Calculated properties

P4O9 [P2_1/m, #11] was studied in r²SCAN+rVV10, where its volume equals 12.4 Å3/atom.
PdNb3 [Pm-3n, #223] was studied in r2SCAN meta-GGA, where its volume equals 17.3 Å3/atom.
Pd2SnBi2 [P21/m] was studied in r²SCAN+rVV10, where its volume equals 22.6 Å3/atom.
Ni3BiS [Pmma] was studied in r²SCAN+rVV10, where its volume equals 14.7 Å3/atom.
Within r2SCAN meta-GGA, Fe3CoSi4 [R3] is found to have a volume of 10.8 Å3/atom.
Ca2Ge2O6(O2) [P1] was studied in r2SCAN meta-GGA, where its volume equals 13.6 Å3/atom.
Hf3Co4Al [P4/mmm] was studied in r2SCAN meta-GGA, where its volume equals 14.8 Å3/atom.
Within r²SCAN+U+rVV10, Tc3ScCu3SmO12 [R-3, #148] is found to have a volume of 10.7 Å3/atom.
Al15GaCu4La5 [I4, #79] was studied in r2SCAN meta-GGA, where its volume equals 19.8 Å3/atom.
Within r2SCAN meta-GGA, RuCsO4Cl [F-43m, #216] (treated as non-magnetic) is found to have a volume of 20.2 Å3/atom.
Ni2Zr5Th [P2_1/m, #11] was studied in r2SCAN meta-GGA, where its volume equals 21.1 Å3/atom.
NbAcO4 [P2/c, #13] was studied in r2SCAN meta-GGA, where its volume equals 14.8 Å3/atom.
MoMn3O6 [Ia-3, #206] was studied in r²SCAN+U, where its volume equals 11.2 Å3/atom.
Ti2V3P5 [P-6m2] was studied in r²SCAN+rVV10, where its volume equals 14.7 Å3/atom.
ZrMgAs2Se6 [P2_1/c, #14] was studied in r²SCAN+rVV10, where its volume equals 25.4 Å3/atom.
Within r2SCAN meta-GGA, Nb3N4 [Fd-3m, #227] is found to have a volume of 12.1 Å3/atom.
Within r2SCAN meta-GGA, Cu2NiMn3 [P4_2/mmc, #131] is found to have a volume of 12.5 Å3/atom.
Within r²SCAN+rVV10, SmK3Sb2 [Ibam, #72] is found to have a volume of 42.7 Å3/atom.
Mo4Cr2O9 [P-3c1, #165] was studied in HSE06 hybrid DFT, where its volume equals 10.6 Å3/atom.
Within HSE06 hybrid DFT, Ti8SrBa7O24 [I4mm, #107] is found to have a volume of 12.8 Å3/atom.
Within r2SCAN meta-GGA, Al2RuSi [P2_1/c, #14] is found to have a volume of 14.3 Å3/atom.
Within r²SCAN+rVV10, AlCd4PTe4 [Cm, #8] is found to have a volume of 31.0 Å3/atom.
HfTiTa4Nb4Se16 [P3m1] was studied in optB88-vdW, where its volume equals 21.3 Å3/atom.
IrRu2O5 [C2/c, #15] was studied in r2SCAN meta-GGA, where its volume equals 10.8 Å3/atom.
Nb3InO6 [Cmcm, #63] was studied in r2SCAN meta-GGA, where its volume equals 15.9 Å3/atom.
Within DFT (PBEsol), Co9LaSi4 [I4/mcm, #140] is found to have a volume of 11.9 Å3/atom.
Within r2SCAN meta-GGA, MnBeF6 [Imm2, #44] is found to have a volume of 12.7 Å3/atom.
MgKSb [P4/nmm, #129] was studied in r²SCAN+rVV10, where its volume equals 31.4 Å3/atom. Measurements on it find a volume of 31.65 Å³/atom (diffraction).
NbGaCoS5 [P-3m1, #164] was studied in r²SCAN+rVV10, where its volume equals 18.1 Å3/atom.
Ni3P [P4_2/n, #86] was studied in r²SCAN+rVV10, where its volume equals 10.6 Å3/atom. In experiments on Ni3P (I-4), the volume is 10.98 Å³/atom (diffraction).
Be5CN2 [R-3m, #166] was studied in r2SCAN meta-GGA, where its volume equals 7.5 Å3/atom.
Within r2SCAN meta-GGA, ScGa3O6 [Cm] is found to have a volume of 11.1 Å3/atom.